With r²SCAN, we obtain for La2NIBr2 (Ima2) an average volume per atom of 29 Å^3/atom.
With r2SCAN+rVV10 with independent particles and HSE06's gap, where absorption reaches 1 per μm, we obtain for AsSeI (P21/c) (remark: by direct transitions alone, 0.10 eV above the indirect gap) a photon energy at α = 1 × 10⁴ cm⁻¹ of 2.15 eV.
With G0W0 with spin-orbit coupling, we obtain for Li3PH(BH4) (P1) a calculated bandgap of 4.0 eV.
Calculations on CsPbSb (Cmc21) with r2SCAN+rVV10 yield a net spin moment of 0.0 μB/atom.
Calculations on Rh3Sn2 (P-6m2) with r²SCAN yield a calculated bandgap of 0.0 eV.
Calculations on LaScZn2 (P4/mmm) (non-spin-polarized) with r²SCAN yield an average volume per atom of 22 Å^3/atom.
Calculations on In3ICl2 (P21/m) with r2SCAN+rVV10 yield a net spin moment of 0.0 μB/atom.
With r2SCAN+rVV10, we obtain for HgCdSiTe4 (I-4) a calculated bandgap of 1.5 eV.
With PBEsol, we obtain for Mg3AuAl2 (Pmma) an average volume per atom of 18 Å^3/atom.
Calculations on KPd3As4 (P6/mmm) with PBE yield a net spin moment of 0.0 μB/atom.
Calculations on HgZn2S3 (Cmc21) with r2SCAN+rVV10 yield a static dielectric constant ε_0 of 11.
With phonons alone in PBEsol, at 300 K, with spin-orbit coupling, we obtain for ZrTa2Tc2Os (Cmmm) a phonon-limited electrical resistivity at room temperature including spin-orbit coupling of 5.06 micro-ohm cm and an electron mean free path at room temperature including spin-orbit coupling of 37.5 nm.
Calculations on Si2PH (Pnma) with r²SCAN yield a calculated bandgap of 1.4 eV.
With r²SCAN, we obtain for MgRhH (Pmma) a Drude plasma frequency calculated with r2SCAN of 4.52 eV, an electrical resistivity of a square nanowire 8 nm wide at room temperature (r2SCAN) of 21.6 micro-ohm cm, a r2SCAN electron-phonon resistivity at 77 K in the Ziman approximation of 1.45 micro-ohm cm, a r2SCAN relative temperature coefficient of the electron-phonon resistivity, d(ln ρ)/dT, at room temperature of 0.429 % per K, a r2SCAN Drude scattering time τ at room temperature of 19.0 fs and a maximum-to-minimum directional resistivity ratio of 1.72.
Calculations on LiCuS (Cmcm) with r2SCAN+rVV10 (remark: without LO-TO splitting) yield an ω_max(Γ) of 398 cm^-1.
With r2SCAN+rVV10, we obtain for RbBaBiBr2 (P4/nmm) an average volume per atom of 36 Å^3/atom.
Calculations on YPdSn (F-43m) with a learned potential, quasi-harmonic to first order, on a structure that the potential relaxed and DFT didn't yield an orientationally averaged coefficient of linear thermal expansion α at room temperature from a machine-learned interatomic potential of 11.1 ×10⁻⁶ K⁻¹, an average coefficient of linear thermal expansion between 300 and 1000 K from a machine-learned interatomic potential of 11.4 ×10⁻⁶ K⁻¹, a Grüneisen γ (300 K, ML potential) of 1.80, an α_V K_T (300 K, ML potential) of 3.08 MPa/K, a lattice thermal expansion coefficient (1/a)(da/dT) at room temperature with an ML potential of 11.1 ×10⁻⁶ K⁻¹ and a linear thermal expansivity parallel to b at room temperature (machine-learned force field) of 11.1 ×10⁻⁶ K⁻¹.
Calculations on Y2CBr2 (R-3m) with derived from a calculation of effective masses (r2SCAN on HSE06+D3's structure, without spin-orbit coupling) yield an electron effective mass averaged in the layer plane from r2SCAN of 0.38 m0.
Calculations on K2Pt(CN)4 (P21/c) with HSE06 (remark: without LO-TO splitting) yield an ω_max(Γ) of 2266 cm^-1.
With r²SCAN, we obtain for MoP3 (P21/m) a mass per unit volume of 4.75 g/cm3, a cohesive energy of 4.26 eV atom⁻¹ and a density of states at the Fermi level of 0.337 per eV per atom.
Calculations on ThZnC (Cmcm) with r²SCAN yield a net spin moment of 0.0 μB/atom.
With r²SCAN, we obtain for Sc2RuTe2 (I-42d) a net spin moment of 0.0 μB/atom.
With r²SCAN, we obtain for NaF (P42/m) a clamped-ion dielectric permittivity ε(∞) of 1.72. In experiments on NaF (Fm-3m), the electronic permittivity is 1.7 (square of refractive index).
Calculations on lautite (CuAsS) (Pnma) with r2SCAN+D4 yield a formation energy of -0.2 eV atom⁻¹. In the lab, CuAsS (Pnma) shows a formation enthalpy of -0.222 eV per atom (at 298 K, by electromotive force measurements).
With HSE06, we obtain for ScAsP4 (P21/m) a calculated bandgap of 0.8 eV.
Calculations on YSiI (P-3m1) (wavelength: 633, thickness: 10) with PBE yield a metric chroma (C*) of 9, a planar-surface α_s of 53 %, a daylight transmission through a film of thickness 10 nm of 64 % and a width of the photon-energy range with indefinite permittivity of 1.43 eV.
With r²SCAN, we obtain for thenardite (Na2SO4) (Fddd) a formation energy of -2.0 eV atom⁻¹. Experimentally, it has a formation enthalpy of -326.3 kcal/mol, or -2.021 eV/atom.
Calculations on GaGeS (R-3m) with r2SCAN+D4 yield an average volume per atom of 22 Å^3/atom.
With r²SCAN, we obtain for Li2ZnTi3O8 (R3m) a mass per unit volume of 4.02 g/cm3, an energy relative to competing phases of 38 meV atom⁻¹ and a cohesive energy of 5.83 eV atom⁻¹. As measured, Li2ZnTi3O8 (ordered spinel, P4332) has a density of 3.97 g/cm³ (X-ray density).
With r2SCAN+rVV10, we obtain for LiBi (Pnma) a mass per unit volume of 7.48 g/cm3, an energy relative to competing phases of 56 meV atom⁻¹, a cohesive energy of 2.44 eV atom⁻¹ and a density of states at the Fermi level of 0.39 per eV per atom. As measured, LiBi (tetragonal, P4/mmm) has a density of 7.43 g/cm³ (X-ray).
Calculations on La2PI2 (P-3m1) with optB86b-vdW yield a net spin moment of 0.0 μB/atom.
Calculations on Bi2Te3 (C2/m) with r2SCAN+D4 yield an average volume per atom of 35 Å^3/atom. In the lab, Bi2Te3 (R-3m) shows a volume of 33.87 Å³/atom (diffraction).